Simulation summary

Task: estimate the OFR2 result for Cr3IrN in Pm-3m.
Answer: volume 11.2 Å³ per atom

Task: estimate the r²SCAN result for tetragonal Cu3ZnTe4 in #121.
Answer: volume 25.7 Å³ per atom

Q: What does r²SCAN give for hexagonal VRuSi in #194?
A: The volume is 13.0 Å³ per atom.

Q: What does r²SCAN give for cubic RhPtSi in #216?
A: The volume is 14.8 Å³ per atom.

Q: What does HSE06 give for rhombohedral CaFe3Ti4O12 in #146?
A: The volume is 10.3 Å³ per atom.

Q: What does r²SCAN+U give for tetragonal Ba4SrFeSb2O12 in #139?
A: The volume is 15.0 Å³ per atom.

Q: What does r²SCAN give for orthorhombic Hf2Ta6MoSn3 in #66?
A: The volume is 18.9 Å³ per atom.

Q: What does r²SCAN give for tetragonal FeCo2 in #139?
A: The volume is 11.2 Å³ per atom.

Task: estimate the r²SCAN result for wollastonite (CaSiO3) in #2.
Answer: volume 13.2 Å³ per atom
Experimentally, it has a volume of 13.26 Å³/atom (diffraction).

Task: estimate the r²SCAN result for tetragonal ScCu2Si2 in #139.
Answer: volume 14.5 Å³ per atom

Q: What does r²SCAN give for orthorhombic SiSeS in #33?
A: The volume is 24.3 Å³ per atom.

Task: estimate the HSE06+D3 result for tetragonal SrGeAs2 in #122.
Answer: volume 25.1 Å³ per atom

Q: What does r²SCAN give for triclinic CdZnSi2As2P2 in #1?
A: The volume is 21.3 Å³ per atom.

Q: What does r²SCAN give for monoclinic Tb3Ge2ReO12 in #15?
A: The volume is 12.0 Å³ per atom.

Q: What does HSE06 give for tetragonal LaSm3O4Te2 in #99?
A: The volume is 20.8 Å³ per atom.

Task: estimate the vdW-DF-cx result for rhombohedral ScSbO3 in #148.
Answer: volume 13.2 Å³ per atom